Computed values

When NaYP2O7 (P21) is calculated with an estimate of Ce³⁺'s light (r2SCAN+U ΔSCF and a learned potential's force constants, scaled to measurement), the estimated Ce³⁺ 5d–4f photoluminescence (PL) energy is 3.85 eV.

We ran an estimate of Ce³⁺'s light (PBEsol ΔSCF and a learned potential's force constants, scaled to measurement) on BaGa2I6 (R3) and found that its estimated Ce³⁺ 5d–4f photoluminescence (PL) energy is 2.90 eV.